Computed values

| formula | symmetry | case | functional | remark | result | measured |
|---|---|---|---|---|---|---|
| orthorhombic HgSnSe | Cmme | - | PET-OMAD-S (machine-learned potential) | - | average volume per atom 26 A^3/atom | - |
| monoclinic ZrPt2Ge3 | Pm | - | PBEsol | - | average volume per atom 19 A^3/atom | - |
| rhombohedral BiGaSb2S6 | R3m | - | rVV10 | doubtful | me* 0.23 m0 | - |
| hexagonal GeSe2 | P6_3mc | biaxial ε∥ = -4.5%, (0001) plane | r²SCAN+rVV10 | doubtful | frequency of the lowest Γ-point optical mode (negative values denote imaginary frequencies) 20.66 cm-1 | - |
| tetragonal Mo3W2Al | P4/mmm | - | PBEsol | without LO-TO splitting | highest optical phonon frequency at Γ 308 cm-1 | - |
| rhombohedral GaAl4AsSb4 | R3m | biaxial ε∥ = +1.5%, (0001) plane | PBEsol | - | energy difference ΔE with respect to the unstrained lattice 4.296 meV atom⁻¹; mean biaxial stress (tension positive) 1.616 GPa | - |
| tetragonal PdNi2Al3 | P4/mmm | - | PBEsol | - | average volume per atom 13 A^3/atom | - |
| monoclinic Sr2ZrPbO6 | Pm | - | SevenNet-0 (machine-learned potential) | - | GH 21.56 GPa; Young's modulus E in the Hill approximation 57.32 GPa; isotropic Poisson ratio (VRH) 0.329; vL (polycrystal) 4.187 km s⁻¹; polycrystalline shear wave velocity 2.113 km s⁻¹; Debye temperature ΘD from the average sound velocity 261.7 K | - |
| Cs4Ca2MgZnAs4 | I-42m | - | revTPSS | doubtful: it includes the strain energy of another functional's geometry | heat of formation -0.7 eV per atom | - |
| orthorhombic MgCd3S2Se2 | Fmm2 | - | LDA | - | reciprocal of the direction-averaged inverse hole effective mass 0.279 m0 | - |
| rhombohedral CdAl4As4Te | R3m | - | LDA | - | reciprocal of the direction-averaged inverse hole effective mass 0.324 m0 | - |
| hexagonal Lu3Y2GaN6 | P-6m2 | - | r2SCAN | without LO-TO splitting | highest optical phonon frequency at Γ 759 cm-1 | - |
| B2NP | P-4m2 | +2% biaxial strain in the (001) plane | r2SCAN | - | out-of-plane strain normal to (001) -0.857 % | - |
| MgInBr2Cl | P4/mmm | - | LDA (VWN) | - | me* 0.32 m0 | - |
| cubic In4N3P | P-43m | - | r²SCANh | doubtful: the run may have ended in a false, metastable or unconverged electronic or spin state | computed band gap Eg 0.2 eV | - |
| antiperovskite Ca3NBi | - | at p = 1 GPa | PBEsol | - | average volume per atom 22 A^3/atom | Ca3NBi (Pm-3m) at ambient pressure: volume 23.36 Å³/atom (diffraction) |